DFT results

* Ca2Y2AgAuTe6 (Amm2), +2% biaxial strain in the (001) plane: HSE06 calculated E_gap 1.4 eV
* tetragonal Ta3WMo2 (P4/mmm, tetragonal): MS-B86bl calculated E_gap 0.0 eV
* rhombohedral BaCdS2O8 (R-3, rhombohedral), lattice fixed to that of BaMgS2O8: DD-r²SCANH calculated E_gap 9.0 eV
* orthorhombic Rb2PtS2 (Immm, orthorhombic): GLLB-SC calculated E_gap 2.4 eV
* rhombohedral KMg2Cd2As3 (R-3m, rhombohedral): mBEEF calculated E_gap 0.6 eV
* tetragonal Sr3ZnN2O (P4/mmm, tetragonal): r²SCAN calculated E_gap 1.2 eV
* TiNb2Co (Imm2), on the lattice of TiMo2Co: GGA-PBEsol calculated E_gap 0.0 eV
* cubic calcium indium oxide (CaIn2O4) (Fd-3m, cubic): HSE06 calculated E_gap 3.6 eV [experimental value: CaIn2O4 (Pnma): band gap = 3.2 eV (powder, approximate, RuO2-loaded photocatalyst)]
* rock-salt zirconium(III) nitride (Fm-3m, cubic), (111) in-plane biaxial strain of +3%, no out-of-plane cell relaxation: r²SCAN+D3(BJ) calculated E_gap 0.0 eV [experimental value: unstrained ZrN (NaCl type, Fm-3m): band gap = 0 eV (a metal, no gap)]
* Ba2ZrHfO6 (P4/mmm): LDA calculated E_gap 3.2 eV
* Be2C3 (Pnnm), +1.2% uniaxial strain along [010]: AK13 calculated E_gap 1.7 eV
* orthorhombic ordered Ga0.5In0.5As0.75Sb0.25 (Fmm2, orthorhombic): HISS calculated E_gap 0.8 eV
* orthorhombic gallium(II) oxide (GaO) (Imm2, orthorhombic), -1% [010] uniaxial strain: LAK calculated E_gap 2.1 eV
* In2AlSb3 (P3m1): PBEsol+D3(BJ) calculated E_gap 0.3 eV
* tetragonal ordered Sn0.25Si0.25Ge0.5 (P-4m2, tetragonal): HSE06 calculated E_gap 0.6 eV
* tetragonal strontium orthoplumbate (Sr2PbO4) (I4/mmm, tetragonal): RS-DDH calculated E_gap 3.1 eV [experimental value: Sr2PbO4 (Pbam): optical gap = 1.75 eV (roughly, at room temperature, by diffuse reflectance, on a powder)]